Calculated properties

formula  symmetry  case  functional  remark  result  experimental value
monoclinic Ba₂BiSbO₆  -  -  r²SCAN+D4  -  E_f -2.3 eV per atom  -
NaAlPb₂O₆  R3  on the lattice of NaFePb2O6  PBEsol  without LO-TO splitting  maximum zone-center phonon frequency (no LO-TO splitting) 588 cm^-1  -
AlRhF₆  R3̄  -  r2SCAN  -  density 4.555 g/cc; avg. NN distance rNN 1.829 Å; cell length a 4.851 Å; lattice parameter c 13.09 Å; Rh–neighbour distance averaged over the 6 closest atoms 1.981 Å; Al–neighbour distance averaged over the 6 closest atoms 1.807 Å  -
Au₂Ni₃AgIn₂  C222  -  vdW-DF2  -  average DOS within approximately ±0.2 eV of the Fermi level 0.655 states/eV per atom  -
HfZrMoAu  F4̄3m  -  HSE06  -  bulk elastic modulus 163 GPa  -
CsEuS₂  P6₃/mmc  -  r2SCAN  -  calculated band-gap energy 0.0 eV  -
Pb2OFBr  Cmme  -  PBEsol  -  E_f -1.5 eV per atom  -
bismuth-I  -  -  r2SCAN  -  V/N 37 Å3/atom  volume 34.99 Å³/atom (4 K, diffraction)
boron trichloride  P6₃/m  at 3 GPa  r²SCAN+D3(BJ)-ATM  -  V/N 21 Å3/atom  BCl3 (P63/m) at ambient pressure: volume 26.21 Å³/atom (diffraction)
CsInBr₂  R3̄m  +2.25% biaxial strain in the (0001) plane  BLYP  -  V/N 48 Å3/atom  -
Mg₅SSeTe₃  R3m  -1.6% uniaxial strain along [0001]  MVS  -  calculated smallest direct gap 2.976 eV  -
tetragonal rutile tin dioxide  -  +2.4% biaxial strain in the (110) plane  HSE06  -  calculated band-gap energy 2.3 eV  unstrained SnO2 (P42/mnm): band gap 3.54 eV
hafnium molybdate  P3̄m1  -  r²SCAN+D3(BJ)  -  V/N 16 Å3/atom  -
YScAlN3  P3m1  +1.6% uniaxial strain along [1-100]  N12  -  V/N 11 Å3/atom  -
KNa2Au3SbP  R3m  +1.6% biaxial strain in the (0001) plane, other dimensions held  PET-OMat-S (machine-learned potential)  without LO-TO splitting  maximum zone-center phonon frequency (no LO-TO splitting) 315 cm^-1  -
PtNi₄  I4/m  -  HSE06  -  average DOS within approximately ±0.2 eV of the Fermi level 0.386 states/eV per atom; spin polarisation in the vicinity of the Fermi level -43.51 %; largest local spin magnetic moment μ_spin 0.992 μ_B  -
TaZr₃Ti₂N₆  P3̄m1  -  HSE12  -  calculated band-gap energy 0.0 eV  -
CaCu₂Zn₂B  P4/mmm  on the lattice of CaRu2Zn2B  PBEsol  -  average DOS within approximately ±0.2 eV of the Fermi level 0.271 states/eV per atom; direction-averaged Drude plasma frequency 4.435 eV; basal-plane Drude plasma energy ħω_p 5.009 eV; intraband plasma energy for polarisation parallel to the c axis 2.971 eV; product of resistivity and electron mean free path, averaged over directions 18.65 10⁻¹⁶ Ω m²; product of resistivity and electron mean free path in the ab plane 14.89 10⁻¹⁶ Ω m²  -
ScGaAl₂N₄  P4mm  at 2 GPa  PBEsol  without LO-TO splitting  maximum zone-center phonon frequency (no LO-TO splitting) 749 cm^-1  -
In₃Ga₂Bi₅  R3m  -  PET-OMAD-S (machine-learned potential)  -  bulk elastic modulus 36 GPa  -
Mg₂NiCu  Fm3̄m  -  vdW-DF2  -  lowest ω_opt(Γ) (< 0 if imaginary) 127.7 cm^-1  -
TiRuIrSn  I4̄m2  -  PET-OMAD-S (machine-learned potential)  -  bulk elastic modulus 217 GPa  -
B₂PN  P4̄m2  -  PBEsol  -  E_f -0.4 eV per atom  -
LaPdZnGe₂  I4̄m2  -  PBEsol  -  elastic stiffness c33 171.3 GPa; elastic stiffness c44 45.36 GPa; Poisson's ratio νH in the Hill approximation 0.304; polycrystalline longitudinal elastic wave velocity vl 4.563 km s⁻¹; transverse acoustic velocity vT in polycrystalline form 2.421 km s⁻¹; ΘD (elastic) 302.9 K  -
LiYTe₂  P3̄m1  -  r2SCAN  -  E_f -1.6 eV per atom  -
BeCaSnSiP4  I-4  -  PBEsol  -  effective mass of electrons 0.30 m_0  -
TlSeO₃F  P2₁/m  -  r2SCAN  -  mean electronic dielectric constant ε∞ 3.755; static refractive index n(0) averaged over directions 1.938  -
Y₅RuAl₄  P4/mmm  -  HSEsol  -  average DOS within approximately ±0.2 eV of the Fermi level 0.265 states/eV per atom  -
Be2Zn5S5Te2  R3m  -  HSE06  -  calculated band-gap energy 1.2 eV  -
TiPd₂  I4/mmm  +3% uniaxial strain along [100]  PET-OMAD-S (machine-learned potential)  -  V/N 15 Å3/atom  -
Mo₃S₄SeTe  Cm  -  GFN1-xTB (tight binding)  doubtful: it relaxed to a cell whose proportions differ from the given one's by over 8%  reciprocal of the direction-averaged inverse hole effective mass 1.134 m_0; GH 41.57 GPa; modulus of elasticity (Hill average) 102.3 GPa; Poisson's ratio νH in the Hill approximation 0.231  -
H₄GeNCl₃  R3  -  r²SCAN+rVV10  -  V/N 17 Å3/atom  -